Calculated properties

DFT-PBEsol predicts that cubic Re3Os in Pm-3n has a bulk modulus K of 389 GPa. PET-OMAD-S (machine-learned potential) predicts that monoclinic Cd4SeS3 in Cm has a bulk modulus K of 58 GPa. DFT-PBEsol gives ZrTi2C3 in Immm a bulk modulus K of 250 GPa. PET-OMat-S (machine-learned potential) predicts that CsCl-type CaPd in Pm-3m has a bulk modulus K of 53 GPa. DFT-PBE gives tetragonal NbMo2 in I4/mmm a bulk modulus K of 229 GPa. DFT-PBEsol predicts that AlB2-type ZrB2 in P6/mmm has a bulk modulus K of 251 GPa. As measured, it has a bulk modulus of 218 GPa. DFT (LDA) predicts that cubic Ti4C3N in Pm-3m has a bulk modulus K of 294 GPa. PET-OMAD-S (machine-learned potential) gives rock-salt potassium bromide in Fm-3m (at 3 GPa) a bulk modulus K of 30 GPa. In the lab, KBr (cubic, Fm-3m) at ambient pressure shows a bulk modulus of 15.02 GPa. SevenNet-0 (machine-learned potential) predicts that SrLa3Bi2 in Immm has a bulk modulus K of 40 GPa. DFT-PBEsol predicts that AlB2-type molybdenum diboride has a bulk modulus K of 320 GPa. In experiments on it, the bulk modulus is 317 GPa (powder, synchrotron XRD in a diamond anvil cell to 32.1 GPa). PET-OMAD-S (machine-learned potential) predicts that cubic Hf4Ni4Sn3Ge in P-43m has a bulk modulus K of 132 GPa. DFT-PBEsol predicts that B1 sodium bromide has a bulk modulus K of 22 GPa. In experiments on it, the bulk modulus is 19.9 GPa (rocksalt, 293 K). PET-OMAD-S (machine-learned potential) predicts that smithsonite (ZnCO3) in R-3c (at 10 GPa) has a bulk modulus K of 178 GPa. As measured, ZnCO3 (R-3c) at ambient pressure has a bulk modulus of 124 GPa (compression equation of state). DFT-PBEsol gives trigonal TiRu3Al2 in P-3m1 a bulk modulus K of 226 GPa. DFT-r2SCAN predicts that hexagonal NbMoAlC in P-6m2 has a bulk modulus K of 193 GPa. DFT-PBEsol predicts that O3-NaRhO2 has a bulk modulus K of 129 GPa. DFT-PBEsol predicts that NaCl-type barium monosulfide (at 6 GPa) has a bulk modulus K of 72 GPa. Experimentally, BaS (Fm-3m) at ambient pressure has a bulk modulus of 55.6 GPa. PET-OMat-S (machine-learned potential) gives orthorhombic MoWSi4 in Cmmm a bulk modulus K of 209 GPa. PET-OMAD-S (machine-learned potential) predicts that hexagonal titanium diboride has a bulk modulus K of 242 GPa. Measurements on it find a bulk modulus of 260 GPa (powder, high-pressure X-ray diffraction). DFT-r2SCAN predicts that cubic WRuGe2 in Fm-3m has a bulk modulus K of 221 GPa. DFT-r2SCAN gives orthorhombic TaWMo2 in Cmm2 a bulk modulus K of 265 GPa. PET-OMAD-S (machine-learned potential) predicts that tetragonal SrWSe4 in I41/a has a bulk modulus K of 32 GPa. DFT-PBEsol gives hexagonal LaZn5 in P6/mmm a bulk modulus K of 84 GPa. DFT-PBEsol predicts that cubic InB3N4 in P-43m has a bulk modulus K of 278 GPa.